First-principles data

(11-20) LaYGeSe surface [R3m, no. 160], 4.2 Å film by HSE06 → computed direct band gap 1.071 eV
Pd2Se3 [Cmcm, no. 63], free-standing 2D crystal, 3 layers by revTPSS → computed direct band gap 0.505 eV
(010) ZrO2 surface [C2/m, no. 12], 7.4 Å film by HSE06 → computed direct band gap 5.118 eV [experimental value: bulk ZrO2 (monoclinic, P21/c): smallest direct gap 5.3 eV (electron energy loss spectroscopy)]
(110) CaZnSn surface [F-43m, no. 216], 7.0 Å film by HSE06 → computed direct band gap 0.421 eV
(10-11) ilmenite-type CaSnO3 surface, 4.5 Å film by HSE06 → computed direct band gap 3.953 eV
Mg2Cd2ZnS5 [Imm2], (100) surface, 6.0 Å film by HSE06 → computed direct band gap 3.147 eV
(11-20) Pb3CdTe4 surface [R-3m, no. 166], 6.7 Å film by r2SCAN → computed direct band gap 0.642 eV
(11-20) FrZnBi surface [P-6m2, no. 187], 4.7 Å film by HSE06 → computed direct band gap 1.384 eV
(100) Ga5PAs4 surface [I-4m2, no. 119], 6.0 Å film by HSE06 → computed direct band gap 1.430 eV [experimental value: bulk GaP0.2As0.8 (alloy, F-43m): band gap 1.65 eV (300 K, direct, electroreflectance)]
Ge2STe [P21/m], (100) surface, 5.8 Å film by r2SCAN (remark: doubtful: the cell's symmetry or starting geometry may have kept it from a lower structure) → computed direct band gap 1.204 eV
(11-20) Ga3NPSb surface [P3m1, no. 156], 7.5 Å film by HSE06 → computed direct band gap 0.946 eV
(100) In5P4Sb surface [Imm2, no. 44], 8.5 Å film by HSE06 → computed direct band gap 1.821 eV
AgZn2GaS4, (100)-oriented film, about 11 Å thick ({110} on the underlying tetragonal axes) by HISS+SOC → computed direct band gap 3.172 eV
BaTeO4 [P21/c], (001) surface, 20.3 Å film by HSE06 → computed direct band gap 4.287 eV
CaZrO3 [R3c], (11-20) surface, 11.3 Å film by HSEsol → computed direct band gap 5.269 eV
SiTe2 [P21/c, no. 14], free-standing 2D crystal, 2 layers by rVV10 → computed direct band gap 1.018 eV